Computed values

When a sheet of SnSi₂C₃ [#44] (1 layer) is calculated with rev-vdW-DF2, the DOS near E_F (about ±0.2 eV) is 0.209 states/eV per atom. We ran PBE on ordered Zr₀.₅Ti₀.₅Si [#31] and found that its DOS near E_F (about ±0.2 eV) is 0.301 states/eV per atom. When a sheet of MoSeTe [#11] (1 layer) is calculated with PBE+D3(BJ), the DOS near E_F (about ±0.2 eV) is 0.335 states/eV per atom. We ran PBE on the (110) face of Ta (elemental tantalum) [#229] (11.6 Å film) and found that its DOS near E_F (about ±0.2 eV) is 1.361 states/eV per atom. We ran WC on the (110) surface of L10 NiZn [P4/mmm] (9.6 Å film) and found that its DOS near E_F (about ±0.2 eV) is 0.455 states/eV per atom. We ran r2SCAN on CaCo₂P₂ [#139] and found that its DOS near E_F (about ±0.2 eV) is 0.452 states/eV per atom, its spin polarization near E_F is 22.40 % and its highest spin moment of any atom is 0.681 μ_B. Experimentally, it has an ordered moment of 0.32 μB (for Co, by neutron diffraction, on a powder). When Ge₅Sn [#156] is calculated with PBEsol (remark: doubtful), the DOS near E_F (about ±0.2 eV) is 0.054 states/eV per atom. We ran PBE on the (101̄0) face of Ta₂ZrN₃ [#189] (18.3 Å film) and found that its DOS near E_F (about ±0.2 eV) is 0.353 states/eV per atom. When a sheet of TiSSe [#156] (1 layer) is calculated with r2SCAN, the DOS near E_F (about ±0.2 eV) is 0.202 states/eV per atom. When the (11-20) surface of MoWN2 [P-6m2] (5.7 Å film) is calculated with rev-vdW-DF2, the DOS near E_F (about ±0.2 eV) is 0.421 states/eV per atom. When a sheet of ZrVS₂Se₂ [#6] (2 layers) is calculated with vdW-DF2, the DOS near E_F (about ±0.2 eV) is 0.456 states/eV per atom, the spin polarization near E_F is 82.53 % and the highest spin moment of any atom is 1.307 μ_B. We ran rVV10 on YVS₆ [#6] and found that its DOS near E_F (about ±0.2 eV) is 0.312 states/eV per atom. When the (001) face of B33 ZrNi [#63] (4.1 Å film) is calculated with PBE, the DOS near E_F (about ±0.2 eV) is 1.101 states/eV per atom. When Co (cobalt metal) [#227] is calculated with PBEsol, the DOS near E_F (about ±0.2 eV) is 1.167 states/eV per atom, the spin polarization near E_F is -71.04 % and the highest spin moment of any atom is 1.822 μ_B. When Co (P63/mmc) is measured, the ordered moment is 1.71 μB (powder, for Co). We ran RPBE on the (100) surface of orthorhombic PtSi [Pnma] (11.3 Å film) and found that its DOS near E_F (about ±0.2 eV) is 0.290 states/eV per atom. When CoCu3Sn4 [P-3m1] is calculated with PBE, the DOS near E_F (about ±0.2 eV) is 0.407 states/eV per atom. We ran BLYP on the (010) face of Si₂C (disilicon carbide) [#20] (11.0 Å film) (remark: doubtful: the cells may differ in a second way, such as a distortion that only some of them made, so their differences needn't come from the stated change) and found that its DOS near E_F (about ±0.2 eV) is 0.214 states/eV per atom. When the (100) surface of PtCu [C2/m] (10.6 Å film) is calculated with r2SCAN, the DOS near E_F (about ±0.2 eV) is 0.789 states/eV per atom. We ran PBE on CoFe [Cmmm] and found that its DOS near E_F (about ±0.2 eV) is 0.827 states/eV per atom, its average Fermi velocity is 3.829 10⁵ m/s, its spin polarization near E_F is -63.88 % and its highest spin moment of any atom is 2.662 μ_B. In the lab, Fe0.5Co0.5 (alloy) shows an ordered moment of 2.9 μB (for Fe, neutron diffraction). We ran PW91 on the (001) face of W₂Mo [#139] (4.7 Å film) and found that its DOS near E_F (about ±0.2 eV) is 1.942 states/eV per atom. We ran PBEsol on the (11-20) surface of NiFe [P-6m2] (7.4 Å film) and found that its DOS near E_F (about ±0.2 eV) is 1.065 states/eV per atom, its spin polarization near E_F is -68.46 % and its highest spin moment of any atom is 2.942 μ_B. We ran LDA on a sheet of Bi2Te3-type indium sesquitelluride (1 layer) and found that its DOS near E_F (about ±0.2 eV) is 0.430 states/eV per atom. We ran PBEsol on the (100) surface of Ni3Fe [I4/mmm] (7.0 Å film) and found that its DOS near E_F (about ±0.2 eV) is 1.103 states/eV per atom, its spin polarization near E_F is -68.72 % and its highest spin moment of any atom is 2.973 μ_B. We ran vdW-DF on the (100) face of In₂GaAl₃As₆ [#12] (20.4 Å film) and found that its DOS near E_F (about ±0.2 eV) is 0.332 states/eV per atom. When the (100) face of Ba₂Ni₅Ge₄ [#12] (5.4 Å film) is calculated with r2SCAN (remark: doubtful), the DOS near E_F (about ±0.2 eV) is 0.689 states/eV per atom. We ran revPBE on a (11-20) film of WN (tungsten mononitride) (about 7 Å thick, with Ta for the outermost W) and found that its DOS near E_F (about ±0.2 eV) is 0.486 states/eV per atom. We ran RPBE on the (110) face of WGe₂ (tungsten digermanide) [#139] (11.7 Å film) and found that its DOS near E_F (about ±0.2 eV) is 0.582 states/eV per atom. When the (10-10) surface of hcp Ru [P63/mmc] (14.0 Å film) is calculated with PBE, the DOS near E_F (about ±0.2 eV) is 1.233 states/eV per atom. We ran revPBE on the (112̄0) face of GeSi₃C₃Sn [#156] (5.0 Å film) (remark: doubtful) and found that its DOS near E_F (about ±0.2 eV) is 0.268 states/eV per atom. We ran rev-vdW-DF2 on WMo₂ [#69] and found that its DOS near E_F (about ±0.2 eV) is 0.595 states/eV per atom and its average Fermi velocity is 7.207 10⁵ m/s. When the (10-10) surface of Zr2TaC3 [P-3m1] (11.2 Å film) is calculated with PBEsol, the DOS near E_F (about ±0.2 eV) is 0.401 states/eV per atom. When the (112̄0) face of L11 NiCu (3.7 Å film) is calculated with PBE, the DOS near E_F (about ±0.2 eV) is 1.605 states/eV per atom.